Q: What does PET-OMat-S (machine-learned potential) give for Al2YB2N5 (Imm2)?
A: The atomic volume is 9.6 Å³ per atom.

Task: estimate the HSE12s result for SnV3N (Pm-3m).
Answer: atomic volume 12.5 Å³ per atom

Task: estimate the SevenNet-0 (machine-learned potential) result for Ti2YN3 (I4/mmm) (6 GPa).
Answer: atomic volume 11.1 Å³ per atom

Q: What does PBEsol give for CuIr2Nb (P4/mmm)?
A: The atomic volume is 14.2 Å³ per atom.

Task: estimate the LDA result for In4AgNi (P4/mmm).
Answer: atomic volume 20.5 Å³ per atom

Task: estimate the HSE06 result for Ga2Au4YLa5 (I4mm).
Answer: atomic volume 26.4 Å³ per atom

Task: estimate the LDA result for GaVF6 (R-3) (biaxially strained by +1.5% in the (0001) plane) (remark: doubtful: it relaxed to a cell whose proportions differ from the given one's by over 8%).
Answer: atomic volume 10.9 Å³ per atom

Q: What does r²SCAN give for GaCd2LiS4 (I-42m) (biaxially strained by +3% in the (001) plane)?
A: The atomic volume is 23.1 Å³ per atom.

Q: What does LDA give for NiPdIn2 (P4/mmm)?
A: The atomic volume is 15.6 Å³ per atom.

Q: What does r2SCAN+rVV10 give for AuMoTiHf (P4mm)?
A: The atomic volume is 17.3 Å³ per atom.

Task: estimate the r2SCAN+rVV10 result for GeSe (I4/m).
Answer: atomic volume 27.9 Å³ per atom
As measured, GeSe (Pnma) has a volume of 22.57 Å³/atom (diffraction).

Task: estimate the PET-OMat-S (machine-learned potential) result for Ga4P2AsSb (P-4m2).
Answer: atomic volume 23.7 Å³ per atom

Task: estimate the MACE-MPA-0 (machine-learned potential) result for MgCu2I4 (I-42m).
Answer: atomic volume 34.2 Å³ per atom

Task: estimate the SG4 result for Al2Cd2ZnS6 (P1).
Answer: atomic volume 22.5 Å³ per atom

Task: estimate the WC result for Au2YGe2 (I4/mmm).
Answer: atomic volume 19.6 Å³ per atom

Q: What does PET-OMat-S+D3(BJ) (machine-learned potential) give for Rb2Na2MgZn3As4 (Fmm2) (at 1.5 GPa)?
A: The atomic volume is 23.0 Å³ per atom.

Task: estimate the PET-MAD-S 1.6 (machine-learned potential) result for SnGe7Si4 (P1).
Answer: atomic volume 22.8 Å³ per atom

Task: estimate the PET-OMat-S (machine-learned potential) result for Ga5InN5Sb (P3m1).
Answer: atomic volume 16.1 Å³ per atom

Q: What does PET-OMAD-S+D3(BJ) (machine-learned potential) give for K4HCl2Br (P2/m)?
A: The atomic volume is 28.6 Å³ per atom.

Task: estimate the HISS result for ZnZrSc (P4/nmm).
Answer: atomic volume 20.9 Å³ per atom

Task: estimate the PBEsol result for Rb2PdF5 (P4/mmm) (-1.2% biaxial strain in the (100) plane).
Answer: atomic volume 18.9 Å³ per atom

Q: What does HISS give for FeSi-type AlPt (under uniaxial strain of +3.6% in the [111] direction)?
A: The atomic volume is 14.5 Å³ per atom.

Q: What does MACE-MPA-0 (machine-learned potential) give for Al2Bi2SrO7 (R32)?
A: The atomic volume is 17.4 Å³ per atom.

Task: estimate the optPBE-vdW result for Rh10ScZr (C2/m).
Answer: atomic volume 15.1 Å³ per atom